Task: estimate the DFT-r2SCAN result for Sb substituting for Ge (4-fold site) in Ti4Pt3NiGe4 (P-4m2) (1 in 16).
Answer: substitution energy 0.77 eV

Task: estimate the DFT-PBEsol result for NiCu3Pd4Mn (Fmm2).
Answer: mean interatomic distance between nickel and its 12 nearest neighbouring atoms 2.613 Å

Q: What does SOGGA give for Co(Pd) in PdSc2 (Fd-3m) (1 in every 8 substituted) (remark: doubtful: it includes the strain energy of another functional's geometry)?
A: The substitution energy is 1.18 eV.

Task: estimate the B3PW91 result for a neutral Tl vacancy in LiTl2GaF6 (P-3m1) (30-atom cell).
Answer: theoretical largest gap near E_F 3.993 eV, theoretical E_gap (HOMO-LUMO) 1.951 eV, total magnetic moment per cell 1 μB and maximum atom-resolved spin moment 0.493 μB

Task: estimate the DFT-HSE06 result for AgCuLiCsBr4 (C2).
Answer: density 3.803 g/cm3, mean nearest-neighbour distance 2.573 Å, unit-cell parameter a 10.80 Å, b 9.322 Å, c-axis length 6.933 Å and lattice angle β of the conventional cell 127.8 degrees

Q: What does r2SCAN+SOC give for the (11-20) surface of Ga2IrBa (R-3m) (film 12.8 angstroms in thickness) (remark: doubtful: it includes the strain energy of another functional's geometry)?
A: The E_surf is 0.97 J/m^2.

Q: What does HSE12s give for the (1 0 0) surface of Al2CuPd6 (Fmmm) (film 6.0 angstroms in thickness) (remark: doubtful: it includes the strain energy of another functional's geometry)?
A: The E_surf is 1.45 J/m^2.

Q: What does DFT-HSE06 give for BiBaLi (P4/nmm)?
A: The theoretical band-gap energy is 0.69 eV.

Task: estimate the DFT-r2SCAN result for La2SSe2 (Cmcm).
Answer: volume 28.8 Å3/atom

Q: What does DFT-r2SCAN give for Nb(Ti) in TiZr2SiO8 (Cmm2) (1 in every 4 substituted)?
A: The total magnetic moment per cell is 1 μB and the maximum atom-resolved spin moment is 0.422 μB.

Task: estimate the SevenNet-l3i5 (machine-learned potential) result for neutral Pd(Mg) in ordered Mg0.25Zn0.75Pd (P4/mmm) (relative to the pure elements, supercell of 32 atoms).
Answer: E_form 0.86 eV

Task: estimate the optB88-vdW result for P(O) (site 2 of 2) in orthorhombic perovskite ZrSrO3 (Pnma) (x_P = 8.33%).
Answer: total magnetic moment per cell 0.981 μB and maximum atom-resolved spin moment 0.662 μB

Task: estimate the PBE0@PBE result for the (11-20) surface of HgK4P2 (R-3m) (film 8.4 angstroms in thickness).
Answer: theoretical minimum direct energy gap 1.586 eV

Q: What does DFT-PBEsol give for MgScIrNi (F-43m)?
A: The enthalpy of formation is -0.53 eV per atom.

Task: estimate the DFT-HSE06 result for the (11-20) surface of NaAgCdSe2 (P3m1) (4.3 Å film).
Answer: CBM depth below vacuum 2.46 eV

Task: estimate the DFT-PBEsol result for layered hexagonal MoMgN2.
Answer: unit-cell parameter a 2.898 Å and c-axis length 10.51 Å
In the lab, it shows a = 2.911, c = 10.55 Å (298 K, diffraction).

Q: What does vdW-DF-cx give for Ga2PdY2 (C2/m)?
A: The density of states N(E) averaged over approximately E_F ± 0.4 eV is 0.749 states/eV per atom.

Q: What does r2SCAN+SOC give for Hf substituting for Y in Y2Au3Ga4Al (C222) (1 in 6) (remark: doubtful: it includes the strain energy of another functional's geometry)?
A: The substitution energy is 1.96 eV.

Task: estimate the DFT-r2SCAN result for Au(Si) in Ba3SiO5 (I4/mcm) (1 in every 4 substituted).
Answer: total magnetic moment per cell 1 μB and maximum atom-resolved spin moment 0.248 μB

Q: What does optPBE-vdW give for Li(Ni) in wolframite WNiO4 (1 in every 4 substituted) (remark: not the ground state; doubtful: it includes the strain energy of another functional's geometry)?
A: The substitution energy is -2.02 eV.

Task: estimate the AM05 result for a neutral Sn vacancy (4-fold site) in Sn2Ge3SiN8 (R3m) (28-atom cell) (remark: doubtful: the moment doesn't fit the electron count, so bands are partly filled on this k-mesh).
Answer: total magnetic moment per cell 1.251 μB and maximum atom-resolved spin moment 0.493 μB

Q: What does r2SCAN+D3(BJ) give for a 2D form of HfCu2Se3 (P2_1/m) (2-layer stack)?
A: The CBM depth below vacuum is 4.34 eV.

Q: What does DFT (LDA) give for HfTaPtS6 (Cm)?
A: The theoretical band-gap energy is 0.00 eV.

Task: estimate the HSE06+D3(BJ) result for ordered Hf0.5Ti0.5Se2 (P2/m).
Answer: theoretical band-gap energy 0.47 eV

Task: estimate the PET-OMat-S (machine-learned potential) result for neutral Ag(Sc) in AgFeSc2 (P4/mmm) (relative to the pure elements, supercell of 32 atoms).
Answer: E_form 1.09 eV

Task: estimate the DD-r2SCANH result for Rb substituting for K in K2HfH6 (P-62m) (1 in 12).
Answer: theoretical largest gap near E_F 6.144 eV and theoretical E_gap (HOMO-LUMO) 6.144 eV

Task: estimate the DFT-r2SCAN result for Na(Sr) in SnHgSr (Cmc2_1) (1 in every 8 substituted).
Answer: density of states N(E) averaged over approximately E_F ± 0.4 eV 0.169 states/eV per atom

Task: estimate the DD-PBE0 result for neutral V(Hg) in ordered Cd0.25Hg0.25Zn0.5S (I-4) (cell size N_atoms = 32) (remark: doubtful: the moment doesn't fit the electron count, so bands are partly filled on this k-mesh).
Answer: theoretical largest gap near E_F 1.393 eV, theoretical E_gap (HOMO-LUMO) 0.000 eV, total magnetic moment per cell 1.747 μB and maximum atom-resolved spin moment 0.248 μB

Q: What does LAK give for neutral V(Hf) in TiHf2CN2 (P-3m1) (relative to the pure elements, supercell of 24 atoms) (remark: doubtful: it includes the strain energy of another functional's geometry)?
A: The E_form is 4.53 eV.

Task: estimate the DFT-PBEsol result for a neutral Pd vacancy (next to 4 Fe and 8 Pd) in Fe2Pd7 (Fmmm) (27-atom cell, Fe-rich).
Answer: E_form 1.53 eV

Task: estimate the DFT-PBEsol result for Re(Zn) in cubic ZnS (1 in every 16 substituted).
Answer: total magnetic moment per cell 1 μB and maximum atom-resolved spin moment 0.459 μB

Q: What does DFT-r2SCAN give for the (1 0 0) surface of Cu4Co3 (I4mm) (film 3.7 angstroms in thickness) (remark: doubtful)?
A: The spin polarization around the Fermi energy is -42.27 %.